DFT results

We ran GGA-PBEsol on wurtzite GaN with Zn on 12.5% of the cation sites and Mo on 4.17% of the cation sites (stress-free, one quasi-random Ga40Zn6Mo2N48 cell) (remark: not checked against measurements) and found that its a is 3.204 angstrom and its c-axis lattice constant is 5.202 angstrom.
When Sr and Zr co-doped wurtzite AlN (12.5% and 12.5% of cation sites, respectively) (relaxed lattice parameters and positions (zero stress), one Al36Sr6Zr6N48 SQS, no configurational averaging) is calculated with HSE (remark: not checked against measurements), the a is 3.279 angstrom and the c-axis lattice constant is 5.161 angstrom.
When Au2Nb (space group No. 191) is calculated with GGA-PBEsol (remark: the lattice has imaginary phonons at 295 K in one or more functionals), the lattice constant a is 4.621 angstrom and the c lattice constant is 2.729 angstrom. Experimentally, it has a = 4.61, c = 2.72 Å (diffraction).
When wurtzite GaN alloyed with Gd at 16.7% of the cation sites ((0001) growth plane, -1% biaxial strain, disorder represented by a single quasi-random Ga40Gd8N48 supercell) is calculated with r2SCAN+rVV10 (remark: not checked against measurements), the a is 3.257 angstrom and the c-axis lattice constant is 5.308 angstrom.
We ran HSE on Zn,O-codoped wurtzite AlN with 4.17% of the cation sites occupied by Zn and 4.17% of the anion sites by O (relaxed lattice parameters and positions (zero stress), one Al46Zn2N46O2 SQS, no configurational averaging) (remark: not checked against measurements) and found that its a is 3.110 angstrom and its c-axis lattice constant is 4.978 angstrom.
When rutile TiO2 ((101) film at +0.5% biaxial strain, space group P1, the ideal rutile cell's axes) is calculated with GGA-PBEsol (remark: not checked against measurements; its symmetry isn't settled), the lattice constant a is 4.606 angstrom, the b is 4.616 angstrom, the c lattice parameter is 2.936 angstrom, the V_cell/Z is 31.22 Å³ and the largest absolute difference between a cell angle and 90° is 0.4 °.
We ran GGA-PBEsol on α-diplatinum silicide and found that its lattice constant a is 3.9302 angstrom and its c lattice constant is 5.9413 angstrom. Experiment gives it a = 3.93, c = 5.92 Å (ZrH2 type).
We ran RPBE on EuGe2-type calcium disilicide and found that its lattice constant a is 3.918 angstrom and its c lattice constant is 5.015 angstrom. As measured, it has a = 3.85, c = 5.2 Å (diffraction).
We ran r2SCAN+rVV10 on TiO2 in the anatase structure with Ti-site substitution of 3 Te per 8 f.u. (one quasirandom arrangement, vanishing stress tensor, sp. gr. P1, ideal anatase crystal axes labeled so that a ≤ b) (remark: not checked against measurements; the anatase cell is partly reconstructed) and found that its lattice constant a is 3.645 angstrom, its b is 3.827 angstrom, its c lattice parameter is 11.230 angstrom, its V_cell/Z is 38.41 Å³ and its largest absolute difference between a cell angle and 90° is 10.7 °.
We ran r2SCAN+rVV10 on (Mg, Hf) co-doped layered hexagonal AlN with 4.17% Mg and 4.17% Hf on the cation sites, layers held flat (relaxed lattice parameters and positions (zero stress), one Al44Mg2Hf2N48 SQS, no configurational averaging) (remark: not checked against measurements) and found that its a is 3.320 angstrom and its c-axis lattice constant is 4.171 angstrom.
We ran r²SCAN on tetragonal dimolybdenum nitride (remark: the lattice has imaginary phonons at 295 K in one or more functionals) and found that its lattice constant a is 4.255 angstrom and its c lattice constant is 7.926 angstrom. Experimentally, it has a = 4.204 Å (β, tetragonal).
We ran r²SCAN on zinc blende Ga0.75Sc0.25N doped with 12.5% Gd on the cation sites (relaxed lattice parameters and positions (zero stress), one Ga30Sc12Gd6N48 SQS, no configurational averaging) (remark: not checked against measurements) and found that its a is 4.694 angstrom.
We ran HSE on wurtzite Ga0.75Sc0.25N alloyed with Al at 33.3% of the cation sites (relaxed lattice parameters and positions (zero stress), one Ga20Al16Sc12N48 SQS, no configurational averaging) (remark: not checked against measurements) and found that its a is 3.249 angstrom and its c-axis lattice constant is 5.113 angstrom.
When CaTiO3 (perovskite, 8 f.u. cell, 1 Hf in place of Ti) (stress-free, space group P1, pseudocubic axes a ≤ b ≤ c) is calculated with r2SCAN+rVV10 (remark: not checked against measurements), the lattice constant a is 3.824 angstrom, the b is 3.837 angstrom, the c lattice parameter is 3.840 angstrom, the V_cell/Z is 56.34 Å³, the average M–X–M angle between connected octahedra is 152.9 ° and the largest absolute difference between a cell angle and 90° is 1.1 °.
When Au5Sr (space group No. 191) is calculated with GGA-PBEsol, the lattice constant a is 5.6053 angstrom and the c lattice constant is 4.5656 angstrom. When it is measured, a = 5.627, c = 4.616 Å (diffraction).
When wurtzite AlN with Mg on 16.7% of the cation sites and Hf on 16.7% of the cation sites ((0001) film at 0% biaxial strain, one quasi-random Al32Mg8Hf8N48 cell) is calculated with r2SCAN+rVV10 (remark: not checked against measurements), the a is 3.236 angstrom and the c-axis lattice constant is 5.032 angstrom.
When layered hexagonal (held flat) AlN with La on 8.33% of the cation sites (clamped to the wurtzite phase's (0001) plane at 0% biaxial strain, one quasi-random Al44La4N48 cell) is calculated with LDA (remark: not checked against measurements), the a is 3.162 angstrom and the c-axis lattice constant is 4.633 angstrom.
When wurtzite ZnO with Li on 8.33% of the cation sites and compensating vacancies on 4.17% of the O sites (stress-free, one quasi-random Zn44Li4O46 cell) is calculated with r2SCAN+rVV10 (remark: not checked against measurements), the a is 3.228 angstrom and the c-axis lattice constant is 5.203 angstrom.
We ran r²SCAN on RuScGe (space group No. 189) and found that its lattice constant a is 6.959 angstrom and its c lattice constant is 3.455 angstrom. Experiment gives it a = 6.948 Å (Guinier powder X-ray diffraction).
We ran GGA-PBEsol on Zn and Si co-doped wurtzite AlN (8.33% and 8.33% of cation sites, respectively) (relaxed lattice parameters and positions (zero stress), one Al40Zn4Si4N48 SQS, no configurational averaging) (remark: not checked against measurements) and found that its a is 3.109 angstrom and its c-axis lattice constant is 4.997 angstrom.
We ran GGA-PBEsol on zb-GaN:Ca,Ti with Ca on 8.33% and Ti on 8.33% of cation sites (relaxed lattice parameters and positions (zero stress), one Ga40Ca4Ti4N48 SQS, no configurational averaging) (remark: not checked against measurements) and found that its a is 4.562 angstrom.
We ran LDA on Ca and Hf co-doped wurtzite GaN (16.7% and 16.7% of cation sites, respectively) ((0001) growth plane, 0% biaxial strain, disorder represented by a single quasi-random Ga32Ca8Hf8N48 supercell) (remark: not checked against measurements) and found that its a is 3.318 angstrom and its c-axis lattice constant is 5.238 angstrom.
When layered hexagonal (held flat) AlN with Mg on 16.7% of the cation sites and Ta on 8.33% of the cation sites (clamped to the wurtzite phase's (0001) plane at +3% biaxial strain, one quasi-random Al36Mg8Ta4N48 cell) is calculated with r²SCAN (remark: not checked against measurements), the a is 3.279 angstrom and the c-axis lattice constant is 4.303 angstrom.
When SrTiO3 (perovskite, 8 f.u. cell, 5 Hf in place of Ti) (single quasirandom supercell with P1 symmetry at zero stress, pseudocubic axes a, b, c from shortest to longest) is calculated with GGA-PBEsol (remark: not checked against measurements), the lattice constant a is 4.005 angstrom, the b is 4.009 angstrom, the c lattice parameter is 4.014 angstrom, the V_cell/Z is 64.45 Å³, the average M–X–M angle between connected octahedra is 161.0 ° and the largest absolute difference between a cell angle and 90° is 0.1 °.